{"formula": "monoclinic NbTaCa4N6", "sg": "C2", "xc": "r2SCAN+D3(BJ)-ATM+SOC", "average volume per atom [A^3/atom]": 12.8}
{"formula": "orthorhombic SnGeC", "sg": "F222", "xc": "PBEsol", "average volume per atom [A^3/atom]": 18.6}
{"formula": "tetragonal WAg2Se4", "sg": "I-42m", "xc": "r2SCAN+rVV10", "average electron effective mass [m₀]": 1.23}
{"formula": "tetragonal SnCu3", "sg": "I4/mmm", "xc": "LDA", "electronic density of states near the Fermi level (within about 0.2 eV) [states/eV per atom]": 0.226, "⟨v_F⟩ [10⁵ m/s]": 10.06}
{"formula": "trigonal RuHf2", "sg": "P-3m1", "xc": "HSE06", "lowest optical-branch frequency at the BZ center (negative for an imaginary mode) [1/cm]": 77.25}
{"formula": "tetragonal CdNaPO4", "sg": "I-4", "xc": "HLE16", "average high-frequency dielectric constant": 2.154, "mean long-wavelength refractive index": 1.468, "birefringence Δn (n_e − n_o)": -0.004}
{"formula": "triclinic Tl2SiSe3", "sg": "P-1", "xc": "r²SCAN", "theoretical band gap [eV]": 1.90, "measured": "Tl2SiSe3 (phase not stated): band gap 2.1 eV"}
{"formula": "trigonal InBaSiH", "sg": "P3m1", "xc": "r²SCAN", "average electron effective mass [m₀]": 0.31}
{"formula": "tetragonal PtCs2F4Cl2", "sg": "I4/mmm", "xc": "r²SCAN", "lattice constant a [Å]": 7.055, "unit-cell edge length c [Å]": 8.310, "calculated density [g cm⁻³]": 4.880, "mean distance to the closest neighbouring atom [Å]": 2.334, "distance from chlorine to the closest atom in its first coordination shell [Å]": 2.317, "distance from chlorine to the furthest atom in its first coordination sphere [Å]": 2.317}
{"formula": "ScTiRe4", "sg": "F-43m", "xc": "PBEsol", "electronic density of states near the Fermi level (within about 0.2 eV) [states/eV per atom]": 0.986, "G_VRH [GPa]": 66.34, "Hill-averaged Young's modulus [GPa]": 183.2, "elastic modulus C11 [GPa]": 311.0, "elastic modulus C12 [GPa]": 228.6, "elastic modulus C44 [GPa]": 91.31}
{"formula": "orthorhombic Cu2Si", "sg": "Immm", "xc": "PBEsol", "ΔE (vs. P-62m phase) [meV per atom]": -9.43, "Poisson's ratio (Voigt–Reuss–Hill average)": 0.349, "polycrystalline longitudinal sound velocity [km/s]": 5.543, "polycrystalline transverse sound velocity [km/s]": 2.667, "Debye temperature (elastic) [K]": 391.4}
{"formula": "hexagonal Ag5Se", "sg": "P-62m", "xc": "WC", "remark": "doubtful: it includes the strain energy of another functional's geometry", "ΔH_f [eV per atom]": 0.03}
{"formula": "trigonal MoSiGe", "sg": "P3212", "case": "under 3 GPa", "xc": "EV93", "remark": "doubtful: the gap is so narrow that the bands may be crossed or inverted", "theoretical minimum direct band gap [eV]": 0.497}
{"formula": "Ni2Cu", "sg": "P-3m1", "xc": "PBEsol", "average volume per atom [A^3/atom]": 10.6}
{"formula": "rhombohedral Al4Ag", "sg": "R-3m", "xc": "PBEsol", "lowest optical-branch frequency at the BZ center (negative for an imaginary mode) [1/cm]": 75.13}
{"formula": "orthorhombic CdMg5Te2SSe3", "sg": "Pmm2", "xc": "PET-OMat-S (machine-learned potential)", "ΔH_f [eV per atom]": -0.96}
{"formula": "cubic SnAu7", "sg": "Fm-3m", "case": "keeping the Pt7Sn lattice", "xc": "r2SCAN-L", "electronic density of states near the Fermi level (within about 0.2 eV) [states/eV per atom]": 0.285}
{"formula": "tetragonal LiNa3Te2", "sg": "P-4m2", "xc": "HSE06", "ΔH_f [eV per atom]": -1.05}
{"formula": "hexagonal Ag5Si", "sg": "P-62m", "xc": "r²SCAN", "electronic density of states near the Fermi level (within about 0.2 eV) [states/eV per atom]": 0.339, "Drude ħω_p (rms average over x, y and z) [eV]": 6.867, "unscreened plasma energy in the basal plane [eV]": 6.502, "Drude ħω_p (c-axis component) [eV]": 7.546, "mean ρ_0 × λ over crystal directions [10⁻¹⁶ Ω m²]": 10.15, "in-plane ρ_0 × λ (⊥ c) [10⁻¹⁶ Ω m²]": 10.49}
{"formula": "NaAsCO", "sg": "R-3", "xc": "PBEsol", "static dielectric constant": 6.6}
{"formula": "orthorhombic NaHClF", "sg": "Pmn21", "xc": "AFQMC", "E_coh [eV per atom]": 3.286}
{"formula": "trigonal BiSrRbBr6", "sg": "P312", "xc": "PBEsol", "G_VRH [GPa]": 3.49, "Hill-averaged Young's modulus [GPa]": 9.33, "elastic modulus C11 [GPa]": 20.49, "elastic modulus C12 [GPa]": 13.08, "elastic modulus C13 [GPa]": 7.11}
{"formula": "monoclinic Ta2AlLuO8", "sg": "P2/m", "xc": "HLE17", "theoretical minimum direct band gap [eV]": 2.582}
{"formula": "tetragonal In2AgAsTe2", "sg": "I-4m2", "xc": "HSE06", "lowest optical-branch frequency at the BZ center (negative for an imaginary mode) [1/cm]": 32.63}
{"formula": "cubic Ru7Co", "sg": "Fm-3m", "xc": "r²SCAN", "electronic density of states near the Fermi level (within about 0.2 eV) [states/eV per atom]": 0.951}
{"formula": "trigonal VW3Hf2C6", "sg": "P3m1", "xc": "AM05", "remark": "doubtful: it includes the strain energy of another functional's geometry", "ΔH_f [eV per atom]": -0.33}
{"formula": "Hg3S2Se", "sg": "P63mc", "xc": "HISS", "theoretical band gap [eV]": 0.45}
{"formula": "C15 Cr2Zr", "sg": "Fd-3m", "xc": "PBEsol", "average volume per atom [A^3/atom]": 14.6, "measured": "volume 15.65 Å³/atom (diffraction)"}
{"formula": "rhombohedral Sr3GeN3", "sg": "R-3", "xc": "HSE06", "theoretical band gap [eV]": 0.81}
{"formula": "cinnabar HgTe", "case": "(11-20) biaxial strain, ε = -2%", "xc": "PBEsol", "average volume per atom [A^3/atom]": 29.2, "measured": "unstrained HgTe (F-43m): volume 33.85 Å³/atom (diffraction)"}
{"formula": "rhombohedral LiRb4H5", "sg": "R-3m", "xc": "BLYP", "average volume per atom [A^3/atom]": 24.5}
{"formula": "tetragonal Ga2FeTe4", "sg": "P-42m", "xc": "PBEsol", "remark": "not the ground state", "average volume per atom [A^3/atom]": 29.1}